{"compound": "Sn2Ge5Si5", "space_group": "P1", "method": "DFT-PBEsol", "remark": "doubtful: it relaxed to a cell whose proportions differ from the given one's by over 8%", "enthalpy of formation [eV atom⁻¹]": 0.1}
{"compound": "tetragonal Ga1 Mg6 Sn1", "space_group": "P4/mmm", "method": "DFT (LDA)", "enthalpy of formation [eV atom⁻¹]": -0.1}
{"compound": "orthorhombic S4 Sn1 V1", "space_group": "Imma", "method": "DFT-PBEsol", "enthalpy of formation [eV atom⁻¹]": -0.7}
{"compound": "SnSi2Ge3", "space_group": "I-4m2", "method": "DFT-PBE", "enthalpy of formation [eV atom⁻¹]": 0.1}
{"compound": "Ga3NP2", "space_group": "P3m1", "method": "DFT-PBEsol", "enthalpy of formation [eV atom⁻¹]": -0.3}
{"compound": "orthorhombic Lu2 Nb1 O8 Ta1", "space_group": "Immm", "method": "MACE-MPA-0 (machine-learned potential)", "enthalpy of formation [eV atom⁻¹]": -3.3}
{"compound": "rhombohedral I1 K3 S1", "space_group": "R3", "method": "r2SCAN+D4", "enthalpy of formation [eV atom⁻¹]": -1.4}
{"compound": "Hf2VNbN4", "space_group": "P-6m2", "method": "PET-MAD-S 1.6 (machine-learned potential)", "enthalpy of formation [eV atom⁻¹]": -1.6}
{"compound": "Co2AgCu3", "space_group": "Pm", "method": "RPBE", "enthalpy of formation [eV atom⁻¹]": 0.2}
{"compound": "BaGd2PdO5", "space_group": "P4/mbm", "method": "PBE+U", "enthalpy of formation [eV atom⁻¹]": -3.0}
{"compound": "orthorhombic Ge2 O8 Si1 Zr1", "space_group": "Pmm2", "method": "MACE-MPA-0 (machine-learned potential)", "remark": "doubtful: it includes the strain energy of another functional's geometry", "enthalpy of formation [eV atom⁻¹]": -2.2}
{"compound": "Ba2BiTaO6", "space_group": "R-3", "method": "MACE-MPA-0 (machine-learned potential)", "enthalpy of formation [eV atom⁻¹]": -2.7}
{"compound": "monoclinic C4 Cr1 Mo1 W2", "space_group": "Cm", "method": "WC", "enthalpy of formation [eV atom⁻¹]": -0.2}
{"compound": "trigonal S3 Se3 Sn2 V1", "space_group": "P3m1", "method": "DFT (r2SCAN)", "remark": "doubtful: it includes the strain energy of another functional's geometry", "enthalpy of formation [eV atom⁻¹]": -0.5}
{"compound": "hexagonal B4 Nb1 Zr1", "space_group": "P6/mmm", "method": "PET-OMAD-S (machine-learned potential)", "enthalpy of formation [eV atom⁻¹]": -0.9}
{"compound": "tetragonal Ag2 Cu2 F1 P1", "space_group": "P4mm", "method": "DFT (LDA)", "enthalpy of formation [eV atom⁻¹]": -0.2}
{"compound": "monoclinic Hf5 N6 Sn1", "space_group": "C2/m", "method": "revPBE", "remark": "doubtful: it includes the strain energy of another functional's geometry", "enthalpy of formation [eV atom⁻¹]": -1.0}
{"compound": "WNbO4", "space_group": "P-421m", "method": "DFT-PBE", "enthalpy of formation [eV atom⁻¹]": -2.2}
{"compound": "rhombohedral Bi2 Ge1 Se2 Te2", "space_group": "R3m", "method": "DFT (LDA)", "remark": "doubtful: it includes the strain energy of another functional's geometry", "enthalpy of formation [eV atom⁻¹]": -0.2}
{"compound": "tetragonal Ge1 O4 Si1", "space_group": "P-4m2", "method": "rev-vdW-DF2", "enthalpy of formation [eV atom⁻¹]": -2.1}
{"compound": "monoclinic C5 Nb2 Ta3", "space_group": "C2/m", "method": "TPSS", "remark": "doubtful: it includes the strain energy of another functional's geometry", "enthalpy of formation [eV atom⁻¹]": -0.7}
{"compound": "B6Sb", "space_group": "R-3m", "method": "PET-MAD-S 1.6+D3(BJ) (machine-learned potential)", "enthalpy of formation [eV atom⁻¹]": 0.0}
{"compound": "tetragonal potassium tetrafluoroiodate(III)", "space_group": "I4/mcm", "method": "PBEsol+D3(BJ)", "remark": "doubtful: it includes the strain energy of another functional's geometry", "enthalpy of formation [eV atom⁻¹]": -2.1}
{"compound": "trigonal Al3 N4 Y1", "space_group": "P3m1", "method": "DFT (r2SCAN)", "remark": "doubtful: it includes the strain energy of another functional's geometry", "enthalpy of formation [eV atom⁻¹]": -1.4}
{"compound": "hexagonal zinc monoselenide", "lab value": "ZnSe (F-43m): formation enthalpy -164 kJ/mol, or -0.8499 eV/atom (experimental value from handbooks)", "method": "r2SCAN+rVV10", "remark": "doubtful: it includes the strain energy of another functional's geometry", "enthalpy of formation [eV atom⁻¹]": -0.8}
{"compound": "hexagonal Fe2 Y1", "space_group": "P6_3/mmc", "system": "ferromagnetic", "method": "DFT-PBE", "remark": "doubtful: it includes the strain energy of another functional's geometry", "enthalpy of formation [eV atom⁻¹]": 0.0}
{"compound": "Li3Ag3Sn2", "space_group": "Pmm2", "method": "DFT-PBE", "enthalpy of formation [eV atom⁻¹]": -0.3}
{"compound": "monoclinic C1 Cr1 N1 V1", "space_group": "Cm", "method": "MACE-MPA-0 (machine-learned potential)", "remark": "not the ground state", "enthalpy of formation [eV atom⁻¹]": -0.5}
{"compound": "rhombohedral Bi1 Ge1 S4 Sb1", "space_group": "R3m", "method": "rev-vdW-DF2", "enthalpy of formation [eV atom⁻¹]": -0.4}
{"compound": "TaNb2C3", "space_group": "Amm2", "method": "DFT-PBEsol", "remark": "doubtful: it includes the strain energy of another functional's geometry", "enthalpy of formation [eV atom⁻¹]": -0.2}
{"compound": "CrTi2ZrN4", "space_group": "P2/m", "method": "SCAN", "remark": "doubtful: it includes the strain energy of another functional's geometry", "enthalpy of formation [eV atom⁻¹]": -1.5}
{"compound": "In3PAsSb", "space_group": "Imm2", "method": "revPBE", "enthalpy of formation [eV atom⁻¹]": -0.2}